First-principles data

We ran PET-OMat-S (machine-learned potential) on Au1 Cu1 Te2 (space group #166) and found that its atomic volume is 22.5 Å3/atom. When Co1 Ni4 Si10 (space group #139) (-2% axial strain in the [100] direction) is calculated with GFN1-xTB (tight binding), the atomic volume is 14.7 Å3/atom. When dicesium oxide (space group #166) is calculated with PET-OMat-S (machine-learned potential), the atomic volume is 39.2 Å3/atom. In experiments on it, the volume is 33.10 Å³/atom (diffraction). When C3 Ge2 Sn5 (space group #156) is calculated with PET-MAD-S 1.6 (machine-learned potential), the atomic volume is 21.0 Å3/atom. We ran PBEsol on Au1 In1 Pd1 (space group #216) and found that its atomic volume is 20.4 Å3/atom. We ran PBEsol on Ba1 Bi1 Na1 O6 Ti1 (space group #216) (-2% axial strain in the [001] direction) and found that its atomic volume is 13.2 Å3/atom. We ran LDA on Ge1 Pd3 Pt1 Si3 (space group #6) and found that its atomic volume is 14.8 Å3/atom. We ran MACE-MPA-0 (machine-learned potential) on FeNiO2 (space group C2/m) (remark: doubtful) and found that its atomic volume is 10.2 Å3/atom. When Re1 S4 Tl1 (space group #141) is calculated with SevenNet-0 (machine-learned potential) (remark: doubtful: it relaxed to a cell whose proportions differ from the given one's by over 8%), the atomic volume is 27.8 Å3/atom. We ran rigid-ion Morse (force field) on ordered Sn0.5Si0.5O2 (space group #51) and found that its atomic volume is 22.4 Å3/atom. When O2 Pb1 S1 Ti1 (space group #99) (at 5 GPa) is calculated with PET-MAD-S 1.6 (machine-learned potential), the atomic volume is 15.7 Å3/atom. When La3Fe5SnO14 (space group P321) is calculated with PBE+U, the atomic volume is 13.9 Å3/atom. We ran CHGNet 0.3.0 (machine-learned potential) on B1 lanthanum monotelluride and found that its atomic volume is 34.2 Å3/atom. In experiments on LaTe (Fm-3m), the volume is 33.22 Å³/atom (diffraction). We ran LDA on BNT (space group #99) (at 8 GPa) and found that its atomic volume is 11.0 Å3/atom. When La1 O6 Ti2 Y1 (space group #123) is calculated with PBE, the atomic volume is 12.1 Å3/atom. We ran SevenNet-0 (machine-learned potential) on RhCo3 (space group Cmc21) and found that its atomic volume is 11.7 Å3/atom. When magnesium metagermanate (space group #99) is calculated with LDA, the atomic volume is 11.0 Å3/atom. When MgGeO3 (C2/c) is measured, the volume is 10.88 Å³/atom (293 K, diffraction). We ran GFN1-xTB (tight binding) on Mo1 S2 Se2 W1 (space group #156) (-4.5% (0001) biaxial strain) (remark: doubtful: it relaxed to a cell whose proportions differ from the given one's by over 8%) and found that its atomic volume is 16.7 Å3/atom. We ran r2SCAN on Ba3GeSe4 (space group Pm-3m) and found that its atomic volume is 34.3 Å3/atom. We ran r2SCAN on YCd (space group Pm-3m) and found that its atomic volume is 26.1 Å3/atom. Measurements on it find a volume of 25.72 Å³/atom (diffraction). We ran GFN1-xTB (tight binding) on SnGe5Si2 (space group P3m1) and found that its atomic volume is 24.5 Å3/atom. When Co3 Fe2 Pt1 (space group #65) is calculated with PBE, the atomic volume is 12.2 Å3/atom. We ran LDA on Ca1 H3 Ni1 (space group #221) and found that its atomic volume is 8.2 Å3/atom. When Ca1 H3 Ni1 (Pm-3m) is measured, the volume is 8.96 Å³/atom (diffraction). We ran SevenNet-l3i5 (machine-learned potential) on Zn8S3Se5 (space group R3m) and found that its atomic volume is 22.3 Å3/atom.